Computed values

When CsGaTe2 (P-1) is calculated with PET-OMAD-S (machine-learned potential) (remark: doubtful), the volume per atom is 38.9 Å3/atom. When CsGaTe2 (C2/c) is measured, the volume is 38.40 Å³/atom (diffraction).

We ran r²SCAN on YZrSnC (P-6m2) and found that its volume per atom is 20.0 Å3/atom.

We ran r²SCAN on Ti2AuC (P63/mmc) and found that its volume per atom is 13.8 Å3/atom.

When AlCl3 (R-3c) is calculated with LDA, the volume per atom is 19.0 Å3/atom. Experimentally, AlCl3 (C2/m) has a volume of 22.09 Å³/atom (diffraction).

We ran LDA on Ca2PtP (Amm2) and found that its volume per atom is 21.7 Å3/atom.

We ran r²SCAN on ZrMnCoGe (F-43m) and found that its volume per atom is 13.5 Å3/atom.

When IrN2 (P21/c) (-0.75% uniaxial strain along [100]) is calculated with r²SCAN, the volume per atom is 9.1 Å3/atom.

We ran GGA-PBEsol on BeCd2S2Se (Imm2) and found that its volume per atom is 21.9 Å3/atom.

We ran OFR2 on Nb7W (I4/mmm) and found that its volume per atom is 17.4 Å3/atom.

We ran MACE-MPA-0 (machine-learned potential) on WAlO4 (Cmmm) (remark: doubtful: it relaxed to a cell whose proportions differ from the given one's by over 8%) and found that its volume per atom is 10.6 Å3/atom. In experiments on WAlO4 (C2/m), the volume is 9.78 Å³/atom (diffraction).

We ran GGA-PBEsol on GdSnN (P4/nmm) and found that its volume per atom is 21.2 Å3/atom.

We ran r²SCAN on Pd2AgAs (Fm-3m) and found that its volume per atom is 15.9 Å3/atom.

We ran PET-MAD-S 1.6 (machine-learned potential) on In2GaAlSe4 (C2) (remark: doubtful: it relaxed to a cell whose proportions differ from the given one's by over 8%) and found that its volume per atom is 28.1 Å3/atom.

When MoRu5Si4 (P4/mmm) is calculated with optB88-vdW, the volume per atom is 13.2 Å3/atom.

When Lu2Sc2S4BrCl3 (Fmm2) is calculated with rVV10, the volume per atom is 25.1 Å3/atom.

When Sr2NbO4 (I4/mmm) (+2% [110] uniaxial strain) is calculated with OFR2, the volume per atom is 14.5 Å3/atom.

We ran HSE06 on Mg2ScSn (P4/mmm) and found that its volume per atom is 21.7 Å3/atom.

We ran PET-OMat-S (machine-learned potential) on Y3Sc2GaN6 (P3m1) and found that its volume per atom is 12.8 Å3/atom.

We ran optB88-vdW on CsSiS3 (P-1) (+0.75% [100] uniaxial strain) and found that its volume per atom is 28.2 Å3/atom.

We ran optB88-vdW on LaRu2Si2N (I4/mmm) and found that its volume per atom is 16.3 Å3/atom.

When Mg6Au2Pd (P-3m1) is calculated with r²SCAN, the volume per atom is 18.2 Å3/atom.

When Hf3TaV2 (P4mm) is calculated with HSE06, the volume per atom is 18.8 Å3/atom.

When Ir3Ga2Al (P4/mmm) is calculated with TM (remark: doubtful: the cell isn't fully relaxed), the volume per atom is 13.6 Å3/atom.

When Y2Pd4SnSi3 (Amm2) is calculated with r²SCAN, the volume per atom is 18.2 Å3/atom.

When MoSiC2 (P6_3mc) is calculated with SevenNet-l3i5 (machine-learned potential), the volume per atom is 11.5 Å3/atom.

When KNaS (P4/nmm) is calculated with LDA, the volume per atom is 26.2 Å3/atom.

We ran LDA on ordered Mg0.5Cd0.5Se (I4_1/amd) and found that its volume per atom is 21.0 Å3/atom.

We ran optB86b-vdW on RhNiMg2 (P4/mmm) and found that its volume per atom is 14.3 Å3/atom.

We ran PET-OMat-S (machine-learned potential) on cubic VFeSb and found that its volume per atom is 16.2 Å3/atom.

We ran MACE-MPA-0 (machine-learned potential) on Si3CGe2 (I-4m2) (remark: doubtful: it relaxed to a cell whose proportions differ from the given one's by over 8%) and found that its volume per atom is 17.1 Å3/atom.

When MgBi4O8 (P-1) is calculated with r2SCAN+D3(BJ)-ATM, the volume per atom is 15.1 Å3/atom.

We ran HSE06 on CaRuO4 (I4_1/a) (ε_biax = -0.5% in the (001) plane) and found that its volume per atom is 13.0 Å3/atom.